Computed values

| compound | symmetry | case | experiment | method | remark | result |
|---|---|---|---|---|---|---|
| Pt4ZnGe2 | P4/mmm | - | - | PET-OMat-S (machine-learned potential) | - | lowest Γ-point phonon frequency excluding acoustic modes (imaginary reported as negative) 24.71 cm^-1 |
| wurtzite ZnO | P63mc | +1.5% shear strain between [0001] and [11-20] | - | PET-OMat-S+D3(BJ) (machine-learned potential) | - | strain-induced change in total energy 0.365 meV atom⁻¹; shear stress τ 0.618 GPa |
| TiO2-II | - | biaxially strained by -1% in the (001) plane | - | r2SCAN meta-GGA | - | maximum distance from Ti to its first-shell neighbors 2.072 angstrom; relative change in the (001) interplanar spacing 0.846 % |
| HfNbPtS6 | P3m1 | - | - | rVV10 | without LO-TO splitting | ω_max(Γ) 351 cm^-1 |
| HgO | I4/m | - | HgO (Pnma): band gap = 2.2 eV (at an unstated temperature) | HSE06 hybrid DFT | - | calculated electronic band gap 1.90 eV |
| CaCu2P2 | P-3m1 | - | - | PET-OMAD-S (machine-learned potential) | without LO-TO splitting | ω_max(Γ) 314 cm^-1 |
| TaNbCrRu | P4mm | - | - | BEEF-vdW | - | mean atomic volume 15.4 Å^3/atom |
| ordered Sc0.75In0.25N | P4/mmm | uniaxial strain ε = +0.5% along [001] | - | r2SCAN meta-GGA | - | calculated electronic band gap 0.73 eV |
| La2Co4Ge3As | Amm2 | - | - | DFT (PBEsol) | - | lowest Γ-point phonon frequency excluding acoustic modes (imaginary reported as negative) 89.03 cm^-1 |
| SrMgPt2Al | I-4m2 | - | - | optPBE-vdW | - | heat of formation -0.96 eV atom⁻¹ |
| Sr2AgCuS4 | C2/m | - | - | r2SCAN meta-GGA | - | mean atomic volume 24.0 Å^3/atom |
| Rb2TeBrCl5 | Cm | - | - | SevenNet-l3i5 (machine-learned potential) | - | shear modulus (VRH average) 1.75 GPa; Hill-averaged Young's modulus 4.89 GPa; frequency of the highest optical mode at Γ in the computed cell 259.8 cm^-1; energy of mixing ΔE_mix (reference states: Rb2TeBr6 and Rb2TeCl6, both in space group I4/m) 0.849 meV atom⁻¹; VRH Poisson's ratio 0.393; isotropic aggregate VP 1.819 km/s |
| BaPt2Al2 | I4/mmm | - | - | SevenNet-0 (machine-learned potential) | - | lowest Γ-point phonon frequency excluding acoustic modes (imaginary reported as negative) 59.07 cm^-1 |
| LaWF6 | Fm-3m | fixed ScWF6 cell | - | OFR2 | - | calculated electronic band gap 0.00 eV |
| Li3MgSc4Pt4 | P-1 | - | - | r2SCAN meta-GGA | - | average bond length from Li to its 12 closest atoms 2.887 angstrom |
| LaYTa2O8 | P2 | - | - | HSE06 hybrid DFT | - | calculated Eg^dir 5.827 eV |
| Ti3MoCN | Imm2 | - | - | r2SCAN+SOC | doubtful: it includes the strain energy of another functional's geometry | heat of formation -0.91 eV atom⁻¹ |
| ZrMoS4 | Pmmn | uniaxial strain ε = +2.4% along [100] | - | rVV10 | - | density of states within about 0.4 eV of the Fermi energy 0.620 states/eV per atom; strain-induced change in total energy 4.908 meV atom⁻¹; uniaxial stress (tension positive) 2.890 GPa |
| Nb3N2 | R-3c | - | - | HISS+SOC | - | density of states within about 0.2 eV of the Fermi energy 0.369 states/eV per atom |
| LuScCu2O4 | P-3m1 | - | - | DFT (PBEsol) | - | calculated electronic band gap 2.48 eV |
| Sr3LaFe4C4 | I4mm | fixed Ca3LaFe4C4 cell | - | DFT (PBEsol) | - | density of states within about 0.4 eV of the Fermi energy 0.831 states/eV per atom |
| Co2Ir2Ni | Cm | - | - | HSE06 hybrid DFT | - | magnetization M 1.29 μB per atom |
| WPt2Ni | I-4m2 | - | - | HSE06 hybrid DFT | - | mean atomic volume 14.0 Å^3/atom |
| Sr2AgAl | Fm-3m | - | - | revTPSS | - | mean atomic volume 29.9 Å^3/atom |
| Cu2MnSiSe4 | I-42m | - | - | DFT (PBEsol) | - | lowest Γ-point phonon frequency excluding acoustic modes (imaginary reported as negative) 50.08 cm^-1 |
| ScSb2O4Cl | P4/mmm | - | - | r2SCAN meta-GGA | without LO-TO splitting | ω_max(Γ) 595 cm^-1 |
| ZnPbAsSb | Cc | - | - | DFT (PBEsol) | - | density of states within about 0.4 eV of the Fermi energy 0.168 states/eV per atom |
| ordered Mg0.25Zn0.75S0.5Se0.5 | R-3m | - | - | r2SCAN meta-GGA | - | calculated density 5.144 g/cc; average distance from each atom to its closest neighbor 2.598 angstrom; lattice parameter a 3.697 angstrom; c lattice constant 36.20 angstrom; avg. NN distance at the Zn site (6 neighbors) 2.614 angstrom |
| Li2LuO6I | R-3 | at 8 gigapascals | - | DFT (PBEsol) | - | calculated Eg^dir 3.404 eV |
| ordered BeCdS0.5Te1.5 | Pmm2 | - | - | PET-MAD-S 1.6 (machine-learned potential) | - | mean atomic volume 26.0 Å^3/atom |
| GeO2 | I-4m2 | - | GeO2 (rutile, P42/mnm): band gap = 4.68 eV | HSE06 hybrid DFT | - | calculated electronic band gap 5.77 eV |
| LiTiRhPb | F-43m | - | - | HLE16 | - | birefringence (ne − no) 0.000 |